Calculated properties

## orthorhombic Fe3Co3Ni2 [Immm]
HSE06 results
mean density of states in a window of roughly ±0.2 eV centred on EF: 0.198 states/eV per atom
spin polarisation near the Fermi level: 17.45 %
largest single-site spin moment (m_max): 3.342 μB

## CrSi [P213], +3% biaxial strain in the (111) plane, other dimensions held
LAK results
remark: doubtful: the average over energy may be far from the value at the Fermi level itself, and can even change the other way
mean density of states in a window of roughly ±0.2 eV centred on EF: 0.967 states/eV per atom

## rhombohedral TlAlF6 [R-3]
SevenNet-0 (machine-learned potential) results
lowest ω_opt(Γ) (< 0 if imaginary): 116.3 cm⁻¹

## trigonal Pb3Mg3SSe5 [P3m1]
PET-OMat-S (machine-learned potential) results
lowest ω_opt(Γ) (< 0 if imaginary): 30.18 cm⁻¹

## tetragonal BaSrYTaO6 [I-4]
HSE06 results
computed energy gap: 5.29 eV

## WCu3Al2 [P63/mmc]
EAM (force field) results
remark: doubtful: it relaxed to a cell whose proportions differ from the given one's by over 8%; without LO-TO splitting
highest optical phonon frequency at Γ: 285 cm⁻¹

## tetragonal Hf2Ti2IrCu [P4/mmm], (001)-plane biaxial strain: -3.6%
PBEsol results
mean density of states in a window of roughly ±0.2 eV centred on EF: 0.552 states/eV per atom
elastic strain energy: 30.36 meV/atom
mean in-plane normal stress in the tension-positive convention: -7.966 GPa

## tetragonal ZrNbW4Cr2N4 [I4mm], +2.4% uniaxial deformation along [001]
r2SCAN results
mean density of states in a window of roughly ±0.4 eV centred on EF: 0.359 states/eV per atom
axial stress under uniaxial loading (tensile positive): 9.220 GPa

## Sr2In6Sn [P-3m1]
LDA results
volume per atom: 26.6 Å3/atom

## cubic CuRh2Se4 [Fd-3m]
PBEsol results
mean density of states in a window of roughly ±0.4 eV centred on EF: 0.440 states/eV per atom

## BaZn3Si [P4/nmm]
r2SCAN results
E_form: -0.18 eV atom⁻¹

## BeHg2ZnTe4 [R3m]
PET-MAD-S 1.6 (machine-learned potential) results
volume per atom: 30.4 Å3/atom

## hexagonal URhAl [P-62m], uniaxial ε_[0001] = +2.25%, ε⊥ = 0
HSE06 results
magnetic moment per atom: 0.76 μ_B/atom
expt.: unstrained URhAl (P-62m): saturation moment per atom 0.35 μB (single crystal, 2 K, SQUID magnetometry)

## Sr3Cr2N8 [R-3m]
r2SCAN results
magnetic moment per atom: 0.46 μ_B/atom

## Pt2CuZn [Pmmm]
r2SCAN results
volume per atom: 13.9 Å3/atom

## orthorhombic PbSnS3 [Cmcm]
r2SCAN results
mass per unit volume: 5.915 g/cm³
average nearest-neighbor distance: 2.616 Å
lattice parameter along the a axis: 3.767 Å
lattice constant b: 12.68 Å
c-axis lattice parameter: 9.924 Å
⟨dNN⟩ (Pb site, 8-fold coordination): 3.135 Å
expt.: PbSnS3 (orthorhombic, Pnma): density 5.96 g/cm³